Computed values

We ran r2SCAN meta-GGA on ZrTaNi [No. 62] and found that its theoretical band gap is 0.00 eV.

We ran HSE06 hybrid DFT on Na₂SrCdAs₂ [No. 26] and found that its theoretical band gap is 0.67 eV.

When Bi₂OS₂ [No. 129] is calculated with HSE06 hybrid DFT, the theoretical band gap is 1.28 eV. Experiment gives it an optical gap of 0.99 eV (from a Tauc plot that assumes a direct transition, at an unstated temperature, by diffuse reflectance, on a powder).

When CsHg₄Cl₅ [No. 71] is calculated with r2SCAN+rVV10, the theoretical band gap is 2.44 eV.

We ran HSE06 hybrid DFT on LaMoN3 [P4mm] and found that its theoretical band gap is 0.00 eV.

We ran HSE06 hybrid DFT on Ag2Pb3Se4 [R-3m] and found that its theoretical band gap is 0.65 eV.

When Li₂FeSe₂ [No. 72] is calculated with r2SCAN+rVV10, the theoretical band gap is 1.10 eV.

We ran HSE06 hybrid DFT on TlAgZn₃Te₅ [No. 1] and found that its theoretical band gap is 1.06 eV.

We ran HSE06 hybrid DFT on Ac₂HAsO₂ [No. 44] and found that its theoretical band gap is 1.49 eV.

We ran HSE06 hybrid DFT on BaMn2As2 [I4/mmm] and found that its theoretical band gap is 1.05 eV. In the lab, it shows a band gap of 0.86 eV (single crystal, infrared transmission).

When AlVBO₄ [No. 63] is calculated with r2SCAN+U, the theoretical band gap is 2.93 eV.

When La2MoN4 [P21] is calculated with HSE06 hybrid DFT, the theoretical band gap is 2.97 eV.

When TlPb₂TaSe₅ [No. 140] is calculated with HSE06 hybrid DFT, the theoretical band gap is 0.80 eV.

When WRe2Ni [Cmcm] is calculated with r2SCAN meta-GGA, the theoretical band gap is 0.00 eV.

We ran HSE06 hybrid DFT on Be3Al4O9 [Cm] and found that its theoretical band gap is 8.27 eV.

When Hg2TeBr6 [P1] is calculated with r2SCAN+rVV10, the theoretical band gap is 0.64 eV.

When LuPtIn [No. 216] is calculated with r2SCAN meta-GGA, the theoretical band gap is 0.00 eV.

We ran r2SCAN meta-GGA on RbBr₅ [No. 125] and found that its theoretical band gap is 1.16 eV.

We ran GW (G0W0 from HSE06) on Li2SrAs2 [I4/mmm] (start: HSE06) and found that its theoretical band gap is 0.66 eV.

We ran HSE06 hybrid DFT on ScNbO4 [I-4m2] and found that its theoretical band gap is 3.48 eV. Experiment gives ScNbO4 (monoclinic wolframite-type, P2/c) a band gap of 4.8 eV (powder, UV-vis diffuse reflectance).

When TlPb₂SbTe₄ [No. 160] is calculated with rev-vdW-DF2, the theoretical band gap is 0.37 eV.

When PbSnS₂ [No. 11] is calculated with r2SCAN meta-GGA, the theoretical band gap is 1.14 eV. Experimentally, PbSnS2 (Pnma) has an optical gap of 1.05 eV.

When Cu₂Sb₂Si₂O₁₁ [No. 12] is calculated with r2SCAN+D4, the theoretical band gap is 1.86 eV.

When double perovskite NaPr₂IrO₆ is calculated with r2SCAN meta-GGA (remark: 4f levels left out), the theoretical band gap is 0.35 eV.

We ran DFT (PBEsol) on CaFeO₃ [No. 204] and found that its theoretical band gap is 0.00 eV.

When Tl₂PbHgSe₄ [No. 23] is calculated with HSE06 hybrid DFT, the theoretical band gap is 0.31 eV.

When BaRu₂O₅F₂ [No. 5] is calculated with r2SCAN+rVV10, the theoretical band gap is 1.02 eV.

When Sr₂HfSiO₆ [No. 225] is calculated with HSE06 hybrid DFT, the theoretical band gap is 5.99 eV.

We ran HSE06 hybrid DFT on α-CsHF₂ [No. 140] and found that its theoretical band gap is 8.62 eV.

When Y3AlC3 [Pmma] is calculated with r2SCAN+rVV10, the theoretical band gap is 0.00 eV.

When MgAl2Se4 [Fd-3m] is calculated with HSEsol, the theoretical band gap is 2.52 eV.

We ran DD-r2SCANH with spin-orbit coupling on Na₄GeO₄ [No. 2] and found that its theoretical band gap is 6.96 eV.